Computed values

DFT-PBE gives CoP₂O₆ [P4₂/mnm, #136] an atomic volume of 8.5 A^3/atom. Experiment gives CoP2O6 (C2/c) a volume of 11.84 Å³/atom (diffraction). DFT-PBE predicts that fluorite HfO₂ has a calculated band gap Eg of 3.88 eV. When HfO2 (phase not stated) is measured, the band gap is 5.6 eV (approximate, gate dielectric). PBE+D3(BJ) predicts that bcc Li (starting from a body-centered cubic lattice) has a ν_VRH of 0.343. Measurements on it find a Poisson's ratio of 0.35 (298 K, Hill average of elastic constants measured by nanoindentation). DFT-PBE gives In₈N₇As [Cm, #8] (-1% isotropic strain within the (100) plane) a longest As bond length in the first coordination shell of 2.582 Å and an εzz (z normal to the (100) plane) of 0.721 %. DFT-PBEsol gives SnPdAg₂ [P4/nmm, #129] an atomic volume of 17.3 A^3/atom. DFT-PBE predicts that Zr₂NTe [Pmm2, #25] (+3% isotropic strain within the (100) plane) has a calculated band gap Eg of 0.00 eV. DFT-r2SCAN predicts that bct C [I4/mmm, #139] has an isotropic shear modulus μ (Hill approximation) of 444.9 GPa, a Hill-averaged Young's modulus of 986.7 GPa, an elastic stiffness constant C11 of 977.1 GPa, an elastic stiffness constant C12 of 179.3 GPa and an elastic stiffness constant C13 of 55.33 GPa. When C (diamond, Fd-3m) is measured, the shear modulus is 532.6 GPa (single crystal, GHz-ultrasonic interferometry) and the Young's modulus is 1000 GPa. DFT-PBE predicts that ZrN [P6₃/mmc, #194] (-1% isotropic strain within the (0001) plane) (remark: without LO-TO splitting) has an ω_max(Γ) of 619 1/cm. PBE+D3(BJ) gives MgSnO2 [Pm] (at 5 GPa) (remark: doubtful) a directionally averaged hole effective mass (harmonic mean) of 2.552 m0. DFT-PBEsol predicts that PtPdGeSi [Pm, #6] (+0.5% isotropic strain within the (001) plane) has an atomic volume of 15.5 A^3/atom. DFT-PBE gives Na₄BrCl₃ [Pm-3m, #221] (+1.5% isotropic strain within the (001) plane) an atomic volume of 24.7 A^3/atom. PET-OMat-S (machine-learned potential) predicts that TaTiSe₄ [P-6m2, #187] (remark: doubtful: it includes the strain energy of another functional's geometry) has a formation energy of -0.88 eV atom⁻¹. GFN1-xTB (tight binding) predicts that Ga4SbAs3 [P-43m] has an atomic volume of 25.3 A^3/atom. DFT-HSE06 predicts that tetragonal PbTiO3 [P4mm] (-1.5% uniaxial strain along [100]) has a calculated band gap Eg of 3.24 eV. PET-OMAD-S (machine-learned potential) gives Na5Cl3I2 [C2/m] (-0.5% biaxial strain in the (001) plane) an atomic volume of 26.2 A^3/atom. DFT-PBEsol predicts that VHfN₂F₂ [Pm, #6] (shear strain of +1.5% between the [100] and [010] directions) has an average distance from each atom to its closest neighbor of 1.967 Å, a smallest first-neighbour distance of hafnium of 2.008 Å and a longest Hf bond length in the first coordination shell of 2.241 Å.